How well do first-principles methods describe wurtz-stannite Cu2FeSiS4?

Curie-Weiss temperature: calculated: r2SCAN meta-GGA -32 K | experiment: -19.5 K (from the magnetic susceptibility, on a polycrystal)
Density: calculated: r2SCAN meta-GGA 3.94 g/cm³ | experiment: 3.85 g/cm³ (orthorhombic, calculated from X-ray cell)
Néel temperature: calculated: r2SCAN meta-GGA 19 K | experiment: 14 K (from the magnetic susceptibility, on a powder)